Calculated properties

With DFT-LDA, we obtain for γ-MoC in P-6m2, No. 187 (-1% [0001] uniaxial strain) a volume of 9.9 Å³ per atom.
Calculations on WMoSSe3 in Pmn21, No. 31 with PET-MAD-S 1.6+D3(BJ) (machine-learned potential) yield a ΔHf of -0.77 eV atom⁻¹.
Calculations on TiSi in Cmmm with r²SCAN yield a D(E) averaged from about 0.2 eV below to about 0.2 eV above EF of 0.522 states/eV per atom, a ⟨vF⟩ of 4.668 10⁵ m/s, a shear modulus (VRH average) of 55.66 GPa, a Young's modulus E in the Hill approximation of 147.4 GPa, a Voigt-Reuss-Hill Poisson ratio ν_VRH of 0.324 and a polycrystalline longitudinal sound velocity of 6.995 km/s. In the lab, TiSi (Pnma) shows a Young's modulus of 214.84 GPa.
With r²SCAN+rVV10, we obtain for TaSiC2 in R3m, No. 160 a D(E) averaged from about 0.2 eV below to about 0.2 eV above EF of 0.364 states/eV per atom and a ⟨vF⟩ of 3.759 10⁵ m/s.
Calculations on Ba2HfTiO6 in Pmm2 with HSE yield a calculated band gap of 3.94 eV. Experimentally, BaHf0.5Ti0.5O3 (alloy, amorphous) has an optical gap of 4.6 eV (film, direct allowed transition fit, spectroscopic ellipsometry).
Calculations on Nb2AsP in Cm, No. 8 with TPSS yield a D(E) averaged from about 0.4 eV below to about 0.4 eV above EF of 0.278 states/eV per atom.
Calculations on LaY2LuO6 in Cm (+0.75% biaxial strain in the (100) plane) with MACE-MPA-0 (machine-learned potential) yield an energy difference ΔE with respect to the unstrained lattice of 1.311 meV atom⁻¹ and an average in-plane normal stress (+ tensile, − compressive) of 1.900 GPa.
With vdW-DF-cx, we obtain for Al2NP in R3m, No. 160 ((0001) in-plane biaxial strain of -1.2%) a volume of 15.1 Å³ per atom.
Calculations on Sn3Ge3N8 in R-3m with PET-OMAD-S (machine-learned potential) (remark: without LO-TO splitting) yield a highest-frequency Γ mode without LO–TO splitting of 748 cm^-1.
Calculations on CsCl-type LiAg in Pm-3m, No. 221 with GGA-PBEsol (remark: doubtful) yield a ⟨vF⟩ of 8.735 10⁵ m/s.
With PBE0@PBE, we obtain for ZrPtS4 in P2/m (+1% uniaxial strain along [001]) a calculated direct band gap of 2.182 eV.
With SevenNet-0+D3(BJ) (machine-learned potential), we obtain for W2Mo2Se7Te in P3m1 a volume of 20.7 Å³ per atom.
Calculations on MgCd7O8 in P3m1, No. 156 with SevenNet-0 (machine-learned potential) yield a volume of 16.4 Å³ per atom.
Calculations on GeBi2Sb2Se7 in P3m1, No. 156 with rVV10 yield a volume of 28.2 Å³ per atom.
Calculations on VNb in P21/m, No. 11 with vdW-DF (remark: without LO-TO splitting) yield a highest-frequency Γ mode without LO–TO splitting of 222 cm^-1.
Calculations on In3GaP2As2 in Amm2, No. 38 with PBE+SOC (remark: doubtful: the gap is so narrow that the bands may be crossed or inverted) yield a calculated band gap of 0.08 eV.
Calculations on FeCo2Pt in P2/m, No. 10 with GGA-PBEsol yield a calculated band gap of 0.00 eV.
With PW91, we obtain for Bi2S3 in R-3 a calculated direct band gap of 0.980 eV. In experiments on Bi2S3 (Pnma), the smallest direct gap is 1.7 eV (electrodeposited film).
With DFT-LDA, we obtain for Sn5Si3 in P1, No. 1 ((001) in-plane biaxial strain of -0.8%) a D(E) averaged from about 0.2 eV below to about 0.2 eV above EF of 0.204 states/eV per atom, an energy difference ΔE with respect to the unstrained lattice of 1.115 meV atom⁻¹ and an average in-plane normal stress (+ tensile, − compressive) of -0.845 GPa.
With PBE+D3, we obtain for Cs2SnPbI6 in P4/m, No. 83 a conduction-band effective mass of 0.16 m_e.
Calculations on TaWMo2Si8 in Cmm2, No. 35 (at 3 gigapascals) with GGA-PBE yield a D(E) averaged from about 0.4 eV below to about 0.4 eV above EF of 0.236 states/eV per atom.
Calculations on CdZnSe2 in P3m1, No. 156 with Stillinger-Weber (force field) yield a volume of 25.1 Å³ per atom.
Calculations on Li2TaNbO6 in C2, No. 5 (-0.5% [001] uniaxial strain) with SevenNet-l3i5 (machine-learned potential) yield an energy difference ΔE with respect to the unstrained lattice of 0.092 meV atom⁻¹ and a uniaxial stress (tension positive) of -0.460 GPa.
With DFT-LDA, we obtain for CoB in Pnma, No. 62 ((001) in-plane biaxial strain of -0.8%) a volume of 7.3 Å³ per atom. As measured, unstrained CoB (Pnma) has a volume of 7.86 Å³/atom (diffraction).
With GGA-PBEsol, we obtain for AgCrS2 in R3m, No. 160 ((0001) in-plane biaxial strain of -1.5%) a net magnetic moment μ of 0.75 μB/atom.
With DFT-LDA, we obtain for SnSi2 in Imm2, No. 44 (remark: without LO-TO splitting) a highest-frequency Γ mode without LO–TO splitting of 475 cm^-1.
With HSE, we obtain for a 2D slab of WMoTe4 (-0.8% in-plane biaxial strain) a CBM depth below vacuum of 3.46 eV.
With DFT-LDA, we obtain for cubic SrHfO3 in Pm-3m, No. 221 a volume of 13.3 Å³ per atom.
Calculations on rock-salt CdSe with GGA-PBEsol yield a volume of 22.4 Å³ per atom. As measured, CdSe (P63mc) has a volume of 28.05 Å³/atom (diffraction).
With r²SCAN, we obtain for a 2D slab of MoSe2 (+2% in-plane biaxial strain) an energy difference ΔE with respect to the unstrained lattice of 10.73 meV atom⁻¹ and an average in-plane stress (tensile positive) of 2.708 N/m.
With Stillinger-Weber (force field), we obtain for Zn2SeTe in Pmn21, No. 31 a volume of 25.6 Å³ per atom.
With GGA-PBEsol, we obtain for LaCo2As2 in I4/mmm, No. 139 a volume of 16.7 Å³ per atom. Experimentally, it has a volume of 17.21 Å³/atom (298 K, diffraction).